Computed values

Within PBEsol, a thin (001)-oriented layer of MoGe2 (about 8 Å thick, with As for the outermost Ge) is found to have a mean nearest-neighbour (NN) spacing of 2.683 Å, a thickness excluding van der Waals radii of 6.854 Å and a nearest-neighbour distance from a substitution site to the rest of the slab of 2.701 Å. Within PET-MAD-S 1.6+D3(BJ) (machine-learned potential), cubic LiH [Fm-3m] is found to have a highest phonon frequency at q = 0 for the cell used in the calculation of 1031 cm⁻¹. The point defect Zr(Sc) (site 2 of 2) in monoclinic YSc4InN6 [C2/m] (1 in 12) was studied in PET-OMat-S (machine-learned potential), where its ΔE_sub equals -0.05 eV. monoclinic InAlS2O [C2] was studied in PBEsol (remark: doubtful: the gap is so narrow that the bands may be inverted), where its hole conductivity effective mass (directional harmonic mean) equals 0.353 m₀. Within rev-vdW-DF2, a thin (001)-oriented layer of ThSb (about 13 Å thick, with Bi for the outermost Sb) is found to have a mean density of states in a window of roughly ±0.2 eV centred on EF of 0.764 states/eV per atom. Within WC, a nanosheet of rhombohedral SnBiSbTe4 [R3m] (2 layers) (remark: doubtful) is found to have an E_vac − E_VBM of 4.84 eV. The neutral point defect O(i) in cubic Cu2O [Pn-3m] (24-atom cell) was studied in PBE, where its total spin magnetic moment of the cell equals 1.913 Bohr magnetons and its largest local spin magnetic moment μ_spin equals 0.358 Bohr magnetons. monoclinic H16AsP3F4 [Cm] was studied in LDA (remark: doubtful: it includes the strain energy of another functional's geometry), where its E_f equals -0.60 eV per atom. Within PW91, tetragonal WNi (101) [P4/mmm] (10.8 Å film) is found to have a vacuum work function of 4.68 eV. CoNiB2 [Amm2] was studied in SevenNet-l3i5 (machine-learned potential), where its min. optical phonon freq. at Γ (imag. as negative) equals 176.3 cm⁻¹. Within PET-MAD-S 1.6 (machine-learned potential), monoclinic SnSi5 [P2_1/m] is found to have a polycrystalline shear wave velocity of 3.790 km s⁻¹ and a θD from the mean sound velocity of 445.1 K. Within MACE-MPA-0 (machine-learned potential), orthorhombic Na2LiGaAs2 [Cmce] is found to have an E_f of -0.56 eV per atom. orthorhombic Pt4GeSi3 [Pmn2_1] was studied in LAK, where its mean density of states in a window of roughly ±0.4 eV centred on EF equals 0.235 states/eV per atom. monoclinic Nb4TaVC2N4 [Cm] was studied in revTPSS (remark: doubtful: it includes the strain energy of another functional's geometry), where its E_f equals -0.91 eV per atom. The neutral point defect Va(S) (next to 1 Nb and 2 W) in a sheet of NbW2S6 (27-atom cell) was studied in GFN1-xTB (tight binding), where its mean density of states in a window of roughly ±0.4 eV centred on EF equals 0.561 states/eV per atom. tetragonal WMo4 (110) [I4/m] (14.8 Å film) was studied in LDA, where its surface energy per unit area equals 3.63 J/m². The neutral point defect Va(La) in C15 LaRu2 (24-atom cell) was studied in LDA, where its average outward displacement of the defect's nearest neighbors equals -0.094 Å and its largest host-atom relaxation distance equals 0.217 Å. trigonal Ga2CO (11-20) [P3m1] (5.0 Å film) was studied in PBEsol, where its mean nearest-neighbour (NN) spacing equals 1.917 Å, its film thickness (nucleus to nucleus) equals 3.621 Å and its closest atom–atom distance equals 1.892 Å. Within PBE, rhombohedral GeSiCSn (11-20) [R3m] (5.7 Å film) is found to have a surface energy per unit area of 1.07 J/m². Within PBEsol, Bi substituting for Pb in Li2PbHfSe4 [Pmm2] (1 in 4) is found to have a lattice constant a of 3.885 Å, a cell length b of 5.443 Å, a unit-cell parameter c of 8.575 Å, an average bond length at the dopant site (4 nearest neighbors) of 2.792 Å and a volumetric strain based on volume per atom of -0.968 %. Within PBE, trigonal Pb3SSeTe [P3m1] is found to have a calculated direct gap Eg,dir of 0.446 eV. When WS2 (R3m) is measured, the ionisation energy is 5.74 eV (film, 1 layer). A sheet of 3R-WS2 [R3m] (1 layer) was studied in r²SCAN+rVV10, where its E_vac − E_VBM equals 5.89 eV. orthorhombic Ru2Rh [Cmcm] was studied in PET-OMat-S (machine-learned potential), where its V/N equals 13.8 A^3/atom. Within MEAM (force field), orthorhombic TiNiAl4 [Amm2] is found to have a min. optical phonon freq. at Γ (imag. as negative) of 143.5 cm⁻¹.